DFT results

Mg/Si co-substituted wurtzite GaN with cation-site fractions of 16.7% Mg and 16.7% Si, (0001) growth plane, -2% biaxial strain, disorder represented by a single quasi-random Ga₃₂Mg₈Si₈N₄₈ supercell; r²SCAN (remark: not checked against measurements); cell length a 3.108 Å; c-axis lattice constant 5.189 Å
GaN in the flat-layer P6_3/mmc-type hexagonal structure (planarity imposed), 8.33% of cation sites occupied by La, epitaxial constraint: wurtzite-phase (0001), biaxial strain +2%, single quasirandom configuration, Ga₄₄La₄N₄₈; r²SCAN (remark: not checked against measurements); cell length a 3.321 Å; c-axis lattice constant 5.083 Å
TiAl3-type Ga₃Ta; r²SCAN; cell length a 3.789 Å; c lattice constant 8.667 Å [measured: a = 3.796, c = 8.704 Å (D022)]
La-doped rocksalt Al₀.₆₇Sc₀.₃₃N with 8.33% of the cation sites substituted, fully relaxed Al₂₈Sc₁₆La₄N₄₈ supercell, one special quasi-random structure; r2SCAN+rVV10 (remark: not checked against measurements); cell length a 4.389 Å
wurtzite Al₀.₆₇Sc₀.₃₃N doped with 16.7% In on the cation sites, fully relaxed Al₂₄Sc₁₆In₈N₄₈ supercell, one special quasi-random structure; PBEsol (remark: not checked against measurements); cell length a 3.328 Å; c-axis lattice constant 5.131 Å
PtBaSi (space group #198); r²SCAN; cell length a 6.677 Å [measured: a = 6.633 Å]
polar orthorhombic (Pca21) Hf0.5Zr0.5O2 with Ga on 12.5% of the cation sites and compensating vacancies on 3.12% of the O sites, (001) film at -2% biaxial strain, one quasi-random Hf14Zr14Ga4O62 cell; PBEsol (remark: not checked against measurements); cell length a 5.139 Å; unit-cell edge b 4.913 Å; c-axis lattice constant 5.121 Å
wurtzite AlN doped with Hf (6.25% of cation sites), charge-compensated by cation vacancies (2.08% of cation sites), (0001) growth plane, +2% biaxial strain, disorder represented by a single quasi-random Al₄₄Hf₃N₄₈ supercell; r²SCAN (remark: not checked against measurements); cell length a 3.205 Å; c-axis lattice constant 4.933 Å